Compound & Symmetry & System & expt. & Functional & Result \\
\hline
1T-NiTe2 & P-3m1 & - & a = 3.86, c = 5.3 Å (CdI2 type (C6)), density 7.35 g/cm³ (melonite, specific gravity of mineral) & rev-vdW-DF2 & lattice constant a 3.864 Å; unit cell dimension c 5.255 Å; density 7.671 g/cm³; mean NN distance 2.591 Å \\
Ag3Cu3Sn2 intermetallic & Pmm2 & - & - & DFT-PBE & lattice constant a 4.560 Å; cell length b 5.937 Å; unit cell dimension c 5.067 Å; density 9.099 g/cm³; mean NN distance 2.798 Å; shortest Cu nearest-neighbour distance 2.716 Å \\
ordered Al0.5Ga0.5N & P3m1 & (11-20) plane strained biaxially by -3% & - & DFT-r2SCAN & lattice constant a 3.091 Å; unit cell dimension c 4.940 Å; density 4.943 g/cm³; mean NN distance 1.876 Å; shortest Ga nearest-neighbour distance 1.905 Å; maximum first-shell Ga–neighbour separation r_max 1.928 Å \\
Co2Ni3Cu2 intermetallic & R3m & - & - & DFT-PBE & lattice constant a 2.501 Å; unit cell dimension c 43.33 Å; density 8.938 g/cm³; mean NN distance 2.488 Å; shortest Cu nearest-neighbour distance 2.501 Å; maximum first-shell Cu–neighbour separation r_max 2.576 Å \\
ordered Cs0.5Rb0.5PbI3 & P4/mmm & - & - & DFT-PBEsol & lattice constant a 6.255 Å; unit cell dimension c 12.51 Å; density 4.730 g/cm³; mean NN distance 3.384 Å \\
GeSi4C & Imm2 & -1% axial strain in the [001] direction & - & DFT (LDA) & lattice constant a 3.575 Å; cell length b 3.641 Å; unit cell dimension c 15.32 Å; density 3.281 g/cm³; mean NN distance 2.164 Å; shortest Ge nearest-neighbour distance 2.113 Å \\
Eu2Os3Ga10 intermetallic & P4/mbm & - & - & PBE+U & lattice constant a 8.978 Å; unit cell dimension c 6.626 Å \\
EuHo2O4 & Pnma & - & a = 10.048 Å (powder X-ray diffraction, on the paper's own axes) & PBE+U & lattice constant a 10.11 Å; cell length b 3.410 Å; unit cell dimension c 11.94 Å \\
gallium selenide GaSe & - & ultrathin sheet & - & DFT-PBEsol & lattice constant a 3.752 Å; mean NN distance 2.455 Å; thickness between the outermost atoms 4.810 Å; shortest Ga nearest-neighbour distance 2.442 Å; maximum first-shell Ga–neighbour separation r_max 2.469 Å \\
tin sulfide SnS2 & I-42d & (001) plane strained biaxially by +2.4% & unstrained SnS2 (P-3m1): density 4.5 g/cm³ (288 to 298 K) & DFT-PBE & lattice constant a 6.286 Å; unit cell dimension c 9.602 Å; density 3.201 g/cm³; mean NN distance 2.435 Å; shortest S nearest-neighbour distance 2.435 Å; maximum first-shell S–neighbour separation r_max 2.435 Å \\
chalcopyrite AgGaS2 & I-42d & -1% biaxial strain in the (001) plane & unstrained AgGaS2 (I-42d): a = 5.755 Å; unstrained AgGaS2 (chalcopyrite, I-42d): density 4.72 g/cm³ (X-ray) & DFT-PBE & lattice constant a 5.714 Å; unit cell dimension c 10.76 Å; density 4.569 g/cm³; mean NN distance 2.373 Å; shortest Ag nearest-neighbour distance 2.551 Å; maximum first-shell Ag–neighbour separation r_max 2.551 Å \\
half-Heusler LuAuSn & - & at 3 GPa & LuAuSn (MgAgAs type, F-43m) at ambient pressure: a = 6.565 Å & DFT-PBE & lattice constant a 6.586 Å; density 11.41 g/cm³; mean NN distance 2.852 Å; shortest Au nearest-neighbour distance 2.852 Å; maximum first-shell Au–neighbour separation r_max 2.852 Å; volume change -3.212 % \\
zeta-Nb2O5 & - & - & a = 12.73 Å (crystal structure determination, on the paper's own axes), density 5.29 g/cm³ (B, X-ray) & DFT-PBEsol & lattice constant a 12.79 Å; cell length b 4.887 Å; unit cell dimension c 5.551 Å; density 5.254 g/cm³; mean NN distance 1.860 Å; lattice parameter β (conventional cell) 104.4 deg \\
CsZnNiF6 & Imma & - & - & PBE+U & lattice constant a 7.339 Å; cell length b 7.472 Å; unit cell dimension c 10.43 Å \\
B2 TiPd & Pm-3m & - & a = 3.18 Å (diffraction) & DFT-r2SCAN & lattice constant a 3.158 Å; density 8.132 g/cm³; mean NN distance 2.735 Å; shortest interatomic distance involving Pd 2.735 Å \\
ordered AlTe0.25Se0.5S0.25 & P3m1 & (0001) plane strained biaxially by -0.75% & - & PBE+D3(BJ) & lattice constant a 3.742 Å; unit cell dimension c 16.37 Å; density 3.558 g/cm³; mean NN distance 2.465 Å; shortest Te nearest-neighbour distance 2.598 Å; maximum first-shell Te–neighbour separation r_max 2.598 Å \\
double perovskite Ba2LaIrO6 & R-3 & (0001) plane strained biaxially by -2.4% & - & DFT-PBE & lattice constant a 5.987 Å; unit cell dimension c 15.41 Å; density 7.309 g/cm³; mean NN distance 2.185 Å; shortest O nearest-neighbour distance 1.978 Å; maximum first-shell O–neighbour separation r_max 1.978 Å \\
α-SnO & P4/nmm & (001) plane strained biaxially by -0.8% & unstrained SnO (P4/nmm): density 6.45 g/cm³ (given as specific gravity); unstrained SnO (tetragonal, P4/nmm): a = 3.802, c = 4.836 Å & PBE+D3(BJ) & lattice constant a 3.807 Å; unit cell dimension c 4.773 Å; density 6.468 g/cm³; mean NN distance 2.236 Å; shortest O nearest-neighbour distance 2.236 Å; maximum first-shell O–neighbour separation r_max 2.236 Å \\
lanthanum terbium iron oxide LaTbFeO4 & Cmc2_1 & - & - & PBE+U & lattice constant a 5.443 Å; cell length b 12.23 Å; unit cell dimension c 5.837 Å \\
Ti2CN & P4/mmm & - & - & DFT-PBE & lattice constant a 3.032 Å; unit cell dimension c 4.290 Å; density 5.125 g/cm³; mean NN distance 2.144 Å \\
ordered MoVS3.5Te0.5 & P3m1 & (0001) plane strained biaxially by -1% & - & PBE+D3(BJ) & lattice constant a 3.157 Å; unit cell dimension c 24.04 Å; density 5.166 g/cm³; mean NN distance 2.393 Å; shortest Mo nearest-neighbour distance 2.372 Å; maximum first-shell Mo–neighbour separation r_max 2.401 Å \\
Nb3Fe2Ga6 & Pmmn & - & - & DFT-PBE & lattice constant a 5.211 Å; cell length b 8.515 Å; unit cell dimension c 7.614 Å \\
NbWTa2S3Te3Se2 & P3m1 & (0001) plane strained biaxially by -1% & - & rVV10 & lattice constant a 3.462 Å; unit cell dimension c 26.48 Å; density 7.705 g/cm³; mean NN distance 2.612 Å; shortest W nearest-neighbour distance 2.587 Å; maximum first-shell W–neighbour separation r_max 2.756 Å \\
ordered Hf0.5Zr0.5O2 & Pc & (001) plane strained biaxially by -1.5% & - & DFT-PBEsol & lattice constant a 4.952 Å; cell length b 5.152 Å; unit cell dimension c 5.100 Å; density 8.519 g/cm³; mean NN distance 2.049 Å; shortest Hf nearest-neighbour distance 2.012 Å \\
Ga3PAs2 & Cm & -2% axial strain in the [010] direction & - & DFT-PBE & lattice constant a 6.973 Å; cell length b 11.77 Å; unit cell dimension c 6.975 Å; density 4.810 g/cm³; mean NN distance 2.418 Å; shortest As nearest-neighbour distance 2.446 Å \\
Ge2SnSiO8 & Pm & -1% biaxial strain in the (001) plane & - & DFT-PBEsol & lattice constant a 4.402 Å; cell length b 2.896 Å; unit cell dimension c 9.068 Å; density 6.034 g/cm³; mean NN distance 1.865 Å; shortest Ge nearest-neighbour distance 1.884 Å \\
KTiOTe & Pmm2 & (010) plane strained biaxially by +1% & - & DFT-PBE & lattice constant a 3.648 Å; cell length b 4.778 Å; unit cell dimension c 6.391 Å; density 3.437 g/cm³; mean NN distance 2.352 Å; shortest Ti nearest-neighbour distance 1.946 Å \\
RuPtGeSi & P2_1 & - & - & DFT-PBE & lattice constant a 4.865 Å; cell length b 4.831 Å; unit cell dimension c 4.892 Å; density 11.46 g/cm³; mean NN distance 2.532 Å; lattice parameter β (conventional cell) 90.94 deg \\
Ga2S2Te & I41md & - & - & DFT-PBE & lattice constant a 7.225 Å; unit cell dimension c 10.35 Å; density 4.071 g/cm³; mean NN distance 2.377 Å \\
lithium silver aluminum oxide Li2AgAl3O6 & C2/m & - & - & DFT-PBE & lattice constant a 10.66 Å; cell length b 2.874 Å; unit cell dimension c 8.523 Å; density 4.360 g/cm³; mean NN distance 2.002 Å; lattice parameter β (conventional cell) 119.3 deg \\
ordered In0.25Al0.75N & P3m1 & at 4 GPa & - & DFT-PBEsol & lattice constant a 3.184 Å; unit cell dimension c 10.39 Å; density 4.585 g/cm³; mean NN distance 1.901 Å; shortest N nearest-neighbour distance 1.861 Å; maximum first-shell N–neighbour separation r_max 2.166 Å \\
PbZn3Se2Te2 & Cm & (010) plane strained biaxially by -2.4% & - & DFT-PBEsol & lattice constant a 15.12 Å; cell length b 4.262 Å; unit cell dimension c 7.059 Å; density 6.296 g/cm³; mean NN distance 2.538 Å; shortest Se nearest-neighbour distance 2.408 Å \\